Computed values

Within PBEsol+U, ordered GeHf0.5Ti0.5O3 (P4/mmm) (remark: doubtful) is found to have a hole conductivity effective mass (directional harmonic mean) of 1.562 mₑ.
In the lab, Cr4AlCuS8 (F-43m) shows an ordered moment of 2.2 μB (for Cr, 2 K, powder neutron diffraction). Cr4AlCuS8 (F-43m) was studied in PBEsol, where its largest on-site spin moment equals 2.839 Bohr magnetons.
Measurements on unstrained Sr (Fm-3m) find a volume of 56.32 Å³/atom (diffraction). body-centered cubic Sr (biaxial ε_∥ = -0.8%, (001) plane) was studied in PBEsol, where its volume equals 51.0 Å³ per atom.
LaCa3Si8 (P-4m2) was studied in revTPSS, where its electronic density of states near the Fermi level (within about 0.4 eV) equals 0.306 states/eV per atom.
In the lab, AlB2 (P6/mmm) shows a bulk modulus of 170 GPa. AlB2 (P6/mmm) was studied in PBE, where its bulk modulus equals 184 GPa.
CoNiCu (P3m1) was studied in PBEsol, where its electronic density of states near the Fermi level (within about 0.2 eV) equals 1.117 states/eV per atom, its mean magnitude of the group velocity on the Fermi surface equals 2.954 10⁵ m/s, its spin polarization near the Fermi level equals -68.20 % and its largest on-site spin moment equals 1.629 Bohr magnetons.
A sheet of InGaSeTe was studied in PBEsol, where its unit-cell edge length a equals 4.026 Å, its ⟨d_NN⟩ equals 2.629 Å and its vertical distance between the top and bottom atoms equals 5.159 Å.
Within SCAN, Ti3NbHf2C6 (C2/m) is found to have an electronic density of states near the Fermi level (within about 0.4 eV) of 0.188 states/eV per atom.
Within PBEsol+D3(BJ), Cd3Se2Te (P3m1) is found to have a volume of 28.9 Å³ per atom.
InV2Nb (Ama2) (biaxial ε_∥ = -1.5%, (001) plane) was studied in PBE, where its volume equals 16.5 Å³ per atom.
L12 GaPt3 (ε_[001] = +1.5%, uniaxial) was studied in PBEsol+SOC, where its electronic density of states near the Fermi level (within about 0.2 eV) equals 0.638 states/eV per atom and its mean magnitude of the group velocity on the Fermi surface equals 3.216 10⁵ m/s.
ordered SnS0.5Se0.25Te0.25 (Pmmm) was studied in PBE, where its formation energy per atom equals -0.34 eV atom⁻¹.
TiTaSiGe (Pmmm) (-2% biaxial strain in the (001) plane) was studied in PBE, where its longest Ti–neighbour distance in the first coordination sphere equals 2.594 Å and its lattice strain perpendicular to the (001) planes equals 2.068 %.
Within PBEsol, Pb2NiN2 (I4/mmm) is found to have an electronic density of states near the Fermi level (within about 0.2 eV) of 0.756 states/eV per atom.
Sc2GeSiO7 (Cm) was studied in r²SCAN (remark: doubtful), where its hole conductivity effective mass (directional harmonic mean) equals 3.000 mₑ.
SnNbSe2Te2 (P2/m) (biaxial ε_∥ = -4.5%, (001) plane) was studied in r²SCAN, where its electronic density of states near the Fermi level (within about 0.2 eV) equals 0.383 states/eV per atom.
Within PBE, a two-dimensional structure of ordered Hf0.5Zr0.5PBr (remark: doubtful: the result may have an error that comes from the set-up or the analysis) is found to have a hole conductivity effective mass (directional harmonic mean) of 1.020 mₑ.
Within PBE, ordered In0.5Ga0.5Sb (P3m1) (pressurized to 1 GPa) is found to have a volume change of -2.365 %.
ReB4 (Immm) (+1.5% biaxial strain in the (010) plane) was studied in optB88-vdW, where its electronic density of states near the Fermi level (within about 0.2 eV) equals 0.217 states/eV per atom.
RuMnAs (P-62m) (pressurized to 1.5 GPa) was studied in PBEsol, where its volume change equals -0.786 %.
Within GW (G0W0 from PBE), TiGe (F-43m) (remark: doubtful: the step to a band edge, which was taken from another method's bands, may not hold here) is found to have a calculated VBM–CBM gap of 0.37 eV.
In experiments on SiC (6H, P63mc), the band gap is 3.02 eV (indirect). 14H-SiC was studied in LDA, where its calculated VBM–CBM gap equals 1.78 eV.
Within PBE, ScInO3 (R3m) is found to have a formation energy per atom of -2.02 eV atom⁻¹.
Within MACE-MPA-0 (machine-learned potential), CaSrNb2O6 (Pmm2) (remark: without LO-TO splitting) is found to have a top zone-centre optical mode of 584 cm⁻¹.